At the PBE level, a neutral Ti-on-Ni antisite (next to 12 Al) in Ti2TaNi2Al11 (P4mm) (32-atom cell) shows a density of states N(E) averaged over approximately EF ± 0.4 eV of 0.493 states/eV per atom.
At the revPBE level, C15 LaRu2 shows a density of states N(E) averaged over approximately EF ± 0.4 eV of 1.362 states/eV per atom.
At the PBE level, Co (Fm-3m) shows a density of states N(E) averaged over approximately EF ± 0.4 eV of 1.132 states/eV per atom, a spin polarization near the Fermi level of -70.34 % and a max. atomic spin moment ms of 1.686 Bohr magnetons. When Co (cubic close-packed (fcc), nanocrystalline, Fm-3m) is measured, the ordered moment is 1.8 μB (film, 21.6 nm, for Co, 300 K, SQUID magnetometry).
At the PBEsol level, a neutral Ge vacancy in diamond-cubic Ge (Fd-3m) (32-atom cell) shows a density of states N(E) averaged over approximately EF ± 0.4 eV of 0.232 states/eV per atom.